Calculated properties

Within HSE06 hybrid DFT, KNaLi4Ag2I8 [Cm] is found to have an effective mass of electrons of 0.35 m_0. Within DFT (PBEsol), the (110) surface of Cs2GeBr6 [Fm-3m] (15.1 Å film) is found to have an electron affinity χ of 5.45 eV. Within HSE06 hybrid DFT, CaAuAs [No. 187] is found to have a DOS near EF (about ±0.2 eV) of 0.189 states/eV per atom and a mean Fermi speed of 5.087 10⁵ m/s. Within DFT (PBEsol), Hᵢ⁰ in ordered Ba₀.₅Sr₁.₅Zn [No. 12] (36-atom simulation cell, with respect to the elemental phases) is found to have an E_form of -0.72 eV. Si substituting for In (4-fold site) in Ba2AuIn3Al4 [P-4m2] (6.67% Si) was studied in HISS, where its DOS near EF (about ±0.4 eV) equals 0.301 states/eV per atom. Within DFT (PBEsol), Ta₃B₂(101) surface [No. 127] (7.2 Å thick film) is found to have a surface energy σ of 3.93 J/m². Within HISS, Al₈C₃N₄ [No. 166] is found to have a DOS near EF (about ±0.4 eV) of 0.060 states/eV per atom. The (001) surface of VB3 [C2/m] (5.5 Å film) was studied in r2SCAN+rVV10, where its surface energy σ equals 3.05 J/m². Within r2SCAN+D3(BJ), HfTe [No. 129] is found to have an E_form of -0.81 eV/atom. Within PET-OMat-S (machine-learned potential), Ti₂NbC₂N [No. 107] is found to have an elastic tensor component C44 of 141.9 GPa, a Poisson's ratio (Hill) of 0.242, a longitudinal sound speed in the polycrystalline material of 9.029 km s⁻¹, a shear sound speed (polycrystalline) of 5.267 km s⁻¹ and a Debye temperature from elastic wave velocities of 794.5 K. Within r2SCAN meta-GGA, Ta₅Mo₄Co [No. 123] is found to have an E_form of -0.15 eV/atom. Within DFT (PBEsol), tetra-auricupride (AuCu) is found to have a volume per atom of 14.2 A^3/atom. In experiments on it, the volume is 14.39 Å³/atom (diffraction).